Simulation summary

Mg$_{6}$TeSe$_{5}$ [C2/m, No. 12] | PET-OMat-S (machine-learned potential) (remark: without LO-TO splitting) | ω$_{max}$(Γ): 318 cm⁻¹
C12H14N4O6Zn [P-1], at 1 GPa | HSE06+D3(BJ) | calculated band gap: 3.99 eV
Mo3Ru3Co2 [Pmm2] | MACE-MPA-0 (machine-learned potential) | isotropic shear modulus μ (Hill approximation): 78.26 GPa | Young's modulus (Voigt–Reuss–Hill average): 213.1 GPa | VRH Poisson's ratio: 0.362 | longitudinal sound velocity v$_{l}$ (polycrystalline): 5.832 km s⁻¹ | S-wave velocity of the polycrystalline material: 2.715 km s⁻¹ | Θ$_{D}$ (elastic): 378.9 K
TaW$_{5}$Ti [Fmm2, No. 42] | DFT-r2SCAN | mean density of states in a window of roughly ±0.2 eV centred on E$_{F}$: 0.592 states/eV per atom
RuCo$_{6}$Ag$_{3}$ [P3m1, No. 156], +3.6% [1$\bar{1}$00] uniaxial strain | DFT-HSE06 (remark: doubtful) | energy difference ΔE with respect to the unstrained lattice: 6.450 meV/atom | uniaxial tensile stress (negative in compression): 4.286 GPa
HfVS$_{4}$ [C2/m, No. 12], with the lattice vectors of HfSnS$_{4}$ | r2SCAN+D3(BJ) | total magnetic moment per atom: 0.17 μB per atom
CrCo$_{7}$ [P4/mmm, No. 123], (001) plane strained biaxially by -1.5% | TASK | mean density of states in a window of roughly ±0.2 eV centred on E$_{F}$: 0.965 states/eV per atom | spin polarization ratio near the Fermi energy: -16.48 % | maximum atom-resolved spin moment: 2.523 Bohr magnetons
Pb3Sn2CdTe6 [C2/m], at 1 GPa | DFT-r2SCAN | atomic volume: 32.2 A^3/atom
GaAl$_{4}$AsSb$_{4}$ [Cm, No. 8] | MACE-MPA-0 (machine-learned potential) | K$_{0}$: 54 GPa
La$_{3}$LuBiSb$_{3}$ [Amm2, No. 38] | PET-OMAD-S (machine-learned potential) (remark: doubtful: it relaxed to a cell whose proportions differ from the given one's by over 8%) | atomic volume: 32.9 A^3/atom
Cu$_{3}$SbS$_{4}$ [P$\bar{4}$3m, No. 215] | DFT-PBEsol | calculated band gap: 0.00 eV [measured: Cu3SbS4 (famatinite, I-42m): band gap 0.74 eV (298 K)]
MnAu$_{3}$Ga [P2$_{1}$/m, No. 11], FM spin arrangement | DFT-PBEsol | heat of formation: -0.10 eV atom⁻¹
MgMnMo$_{2}$O$_{8}$ [P2, No. 3], (010) plane strained biaxially by +0.5% | DFT-r2SCAN | atomic volume: 11.1 A^3/atom
Ba$_{4}$WSnO$_{8}$ [P4/mmm, No. 123] | DFT-r2SCAN | heat of formation: -2.65 eV atom⁻¹
Ca$_{4}$AsS$_{2}$Cl [I4/mmm, No. 139] | OFR2 (remark: doubtful) | CBM effective mass: 0.42 mₑ
Ni$_{3}$Pt$_{5}$Si$_{4}$ [I$\bar{4}$2m, No. 121], I$\bar{4}$2m ordering, 58% unlike pairs | DFT (LDA) (remark: doubtful: it includes the strain energy of another functional's geometry) | heat of formation: -0.62 eV atom⁻¹
Pt$_{2}$Ag$_{3}$ [I4/mmm, No. 139] | DFT-PBEsol | unit cell dimension a: 2.780 Å | unit cell dimension c: 20.51 Å | density: 14.96 g/cm^3 | mean nearest-neighbour distance: 2.780 Å
In$_{2}$Al$_{2}$NAs$_{3}$ [Pmm2, No. 25] | DFT-PBEsol | mean density of states in a window of roughly ±0.2 eV centred on E$_{F}$: 0.033 states/eV per atom
Cu$_{2}$Co$_{8}$In$_{5}$Ga [I4/mmm, No. 139] | DFT-r2SCAN | atomic volume: 13.9 A^3/atom
TaNiPt [C2/m, No. 12] | DFT-r2SCAN | unit cell dimension a: 4.695 Å | b lattice parameter: 8.242 Å | unit cell dimension c: 9.155 Å | density: 16.30 g/cm^3 | mean nearest-neighbour distance: 2.584 Å | β (conventional cell): 90.26 deg
niobium trisulphide-I [P$\bar{1}$, No. 2] | HSE06+D3(BJ) | calculated band gap: 1.12 eV [measured: band gap 1.0 eV (photoconduction edge)]
Cr$_{3}$Ge [Pm$\bar{3}$n, No. 223], (111) plane strained biaxially by -1.5% | PET-OMAD-S (machine-learned potential) | energy difference ΔE with respect to the unstrained lattice: 7.210 meV/atom | mean in-plane stress (negative in compression): -6.861 GPa
Cd3SnTe4 [Pm-3m] | r2SCAN-L | calculated band gap: 0.00 eV
C14H8S6 [P21/c], at 4 GPa | rVV10 | CBM effective mass: 1.55 mₑ